Formula & Space group & Case & Method & Remark & Result & measured \\
\hline
Ag14NiCo & Cmmm & - & r2SCAN & - & electronic density of states near the Fermi level (within about 0.4 eV) 0.351 states/eV per atom; spin polarisation of the electronic states near the Fermi level -1.43 %; largest local magnetic moment (spin contribution) 1.984 μB & - \\
In2AuCuPd6 & P-1 & -0.8% (001) biaxial strain & PBEsol & - & electronic density of states near the Fermi level (within about 0.4 eV) 0.423 states/eV per atom; strain energy 1.852 meV atom⁻¹; avg. in-plane stress (+ = tension) -2.467 GPa & - \\
Pt3SnTe8 & C2/m & - & r2SCAN+D3(BJ) & - & electronic density of states near the Fermi level (within about 0.4 eV) 0.338 states/eV per atom & - \\
SnIn7Pt4Rh2 & Pm & +1.6% axial strain in the [100] direction & MS-B86bl & - & electronic density of states near the Fermi level (within about 0.4 eV) 0.497 states/eV per atom & - \\
BiAg6SbO8 & R3 & in the unit cell of Ag6BiAsO8 & r2SCAN & - & electronic density of states near the Fermi level (within about 0.4 eV) 0.319 states/eV per atom & - \\
NiCu2Co2 & P-1 & - & optPBE-vdW & - & electronic density of states near the Fermi level (within about 0.4 eV) 1.006 states/eV per atom; spin polarisation of the electronic states near the Fermi level -62.87 %; largest local magnetic moment (spin contribution) 1.576 μB & - \\
In3Rh & P4_2/mnm & under 6 GPa pressure & PBEsol & - & electronic density of states near the Fermi level (within about 0.4 eV) 0.262 states/eV per atom & - \\
Ni6Sc4SiGe & P-3m1 & +1.6% axial strain in the [11-20] direction & r2SCAN & - & electronic density of states near the Fermi level (within about 0.4 eV) 0.574 states/eV per atom; strain energy 2.572 meV atom⁻¹; σ_uniaxial (tensile > 0) 3.639 GPa & - \\
ZrCr4Se8 & P-3m1 & spin-unpolarized & PBEsol & - & electronic density of states near the Fermi level (within about 0.4 eV) 1.246 states/eV per atom; energy relative to the FM-initialized state 526.9 meV per Cr atom & - \\
LiKSeO4 & Imm2 & chemically ordered, Imm2 & PBEsol & doubtful: a missing or small moment may come from starting with too little spin, or none & electronic density of states near the Fermi level (within about 0.4 eV) 0.296 states/eV per atom; energy relative to the F-43m ordering 220.7 meV atom⁻¹ & - \\
SnPt3S3Se5 & Pm & +2% biaxial strain in the (001) plane & LDA & - & electronic density of states near the Fermi level (within about 0.4 eV) 0.169 states/eV per atom & - \\
Rh8IrRuV2 & C2/m & shear strain of +1.2% between the [100] and [010] directions & r2SCAN+SOC & - & electronic density of states near the Fermi level (within about 0.4 eV) 0.886 states/eV per atom & - \\
AlFe2B2 & Cmmm & uud spin arrangement & PBEsol+SOC & - & electronic density of states near the Fermi level (within about 0.4 eV) 0.627 states/eV per atom; largest local magnetic moment (spin contribution) 1.054 μB; maximum magnitude of the site-projected orbital moment 0.008 μB; ΔE vs. the FM-start solution 35.57 meV per Fe atom & AlFe2B2 (Cmmm): ordered moment 1.3 μB (for Fe, 8 K, neutron powder diffraction) \\
Si9C7 & P3m1 & - & LDA & - & electronic density of states near the Fermi level (within about 0.4 eV) 0.203 states/eV per atom & - \\
PtBaTeS6 & P-31m & - & PBEsol & - & electronic density of states near the Fermi level (within about 0.4 eV) 0.627 states/eV per atom; energy relative to the P312 ordering 73.11 meV atom⁻¹ & - \\
TiNiSi-type CoMnGe & - & shear strain of +3.38% between the [100] and [001] directions & PBEsol & - & electronic density of states near the Fermi level (within about 0.4 eV) 0.622 states/eV per atom; spin polarisation of the electronic states near the Fermi level -31.61 %; largest local magnetic moment (spin contribution) 2.985 μB; strain energy 2.981 meV atom⁻¹; τ_shear 2.265 GPa & unstrained CoMnGe (Pnma): ordered moment 3.54 μB (for Mn, 1.2 K, neutron powder diffraction) \\
Pd4W3V5 & I4mm & I4mm site ordering, fraction of unlike pairs = 33% & AM05 & - & electronic density of states near the Fermi level (within about 0.4 eV) 0.832 states/eV per atom & - \\
Al6Ni4RhIr & I4mm & - & r2SCAN & - & electronic density of states near the Fermi level (within about 0.4 eV) 0.431 states/eV per atom; G_VRH 80.99 GPa; Young's modulus (Voigt–Reuss–Hill average) 213.1 GPa; C11 334.0 GPa; C12 80.86 GPa; C13 161.1 GPa & - \\
NbTiSi4 & C2/m & - & MGGAC & - & electronic density of states near the Fermi level (within about 0.4 eV) 0.375 states/eV per atom & - \\
Ni8Sb2P & C2/m & in the unit cell of Ni8As2P & r2SCAN & - & electronic density of states near the Fermi level (within about 0.4 eV) 0.526 states/eV per atom & - \\
Ni2PtFe2Mn & P4mm & +1% (001) biaxial strain & PBEsol & doubtful & electronic density of states near the Fermi level (within about 0.4 eV) 0.949 states/eV per atom; largest local magnetic moment (spin contribution) 3.273 μB; strain energy 1.509 meV atom⁻¹; avg. in-plane stress (+ = tension) 2.134 GPa & - \\
AlPt2 & Pmma & -3% (100) biaxial strain & PBEsol & - & electronic density of states near the Fermi level (within about 0.4 eV) 0.245 states/eV per atom; strain energy 33.85 meV atom⁻¹; avg. in-plane stress (+ = tension) -12.55 GPa & - \\
PtTiZr2Se8 & P2/m & under 2 GPa pressure & r2SCAN+D3(BJ) & - & electronic density of states near the Fermi level (within about 0.4 eV) 0.179 states/eV per atom & - \\
Ni2NpGe2 & P4/mmm & +1.5% axial strain in the [001] direction & PBEsol & - & electronic density of states near the Fermi level (within about 0.4 eV) 1.777 states/eV per atom; largest local magnetic moment (spin contribution) 3.577 μB & - \\